Sn₂Au₂LaBa [C2/m] by PBEsol → lattice parameter a 8.382 Å, unit-cell parameter b 4.839 Å, c-axis lattice parameter 8.151 Å, density 9.117 g/cm³, average nearest-neighbour interatomic distance 3.011 Å, average distance between Ba and its 14 nearest neighbours 3.737 Å
Cd₂Li₂Cs₂Te₃Se [C2] by PBEsol → low-frequency dielectric constant 11
zirconium diselenide [R3m] by r2SCAN → calculated band gap E_g 0.2 eV; vs experiment: ZrSe2 (P-3m1): band gap = 1.18 eV
CuCo [Pm3̄m] by PBEsol → density of electronic states g(E) within roughly 0.2 eV on either side of the Fermi level 0.875 states/eV per atom, avg. Fermi velocity v_F 3.250 10⁵ m/s, near-E_F spin polarization -69.00 %, elastic stiffness coefficient c11 195.6 GPa, elastic stiffness coefficient c12 198.5 GPa, elastic stiffness coefficient c44 168.3 GPa